Simulation summary

CrSr3S5 [P63/mcm, No. 193] / r2SCAN meta-GGA / formation energy per atom -1.8 eV per atom
chromium tantalate (CrTaO4) [I41md, No. 109] / r2SCAN+U / bulk elastic modulus 233 GPa; vs measured: CrTaO4 (alloy, P42/mnm): bulk modulus 181 GPa
SrCrF4 [I4/mcm] / r2SCAN+U / V/N 15 Å3/atom; vs measured: volume 14.64 Å³/atom (diffraction)
(111) GeSi7 surface [P1, No. 1] / r2SCAN meta-GGA / E_surf 1.5 J/m²
Ca2Ba2As2O [I4/mmm, No. 139] / r2SCAN meta-GGA / V/N 27 Å3/atom
AlSc3NiS7 [P63, No. 173] / r2SCAN meta-GGA / largest atomic magnetic moment 1.38 μB / magnetisation μ_0M 0.00 T / energy by which FM order is favored over the best competing order -50 meV per magnetic atom
Hf3Si2 [P4/mbm, No. 127] / r2SCAN meta-GGA / V/N 18 Å3/atom
zircon (ZrSiO4) / AFQMC on cohesion (against r2SCAN) / auxiliary-field quantum Monte Carlo correction to the cohesive energy 0.08 eV per atom
B1 lanthanum antimonide / r2SCAN+rVV10 / zinc-blende relative energy ΔE_ZB 627 meV per atom
rock-salt YSb [Fm-3m] / r2SCAN meta-GGA / mean linear thermal expansion coefficient at 300 K within the full quasi-harmonic approximation (r2SCAN) 10.6 ×10⁻⁶ K⁻¹ / fraction of the positive contribution to thermal expansion canceled by modes with negative Grüneisen parameters at 300 K (r2SCAN) 1 %
(110) CdAuAgLa2 surface [Cmmm, No. 65] / r2SCAN meta-GGA / E_surf 0.9 J/m²
tetragonal strontium carbide [I4/mmm, No. 139] / r2SCAN meta-GGA / calculated band gap 2.0 eV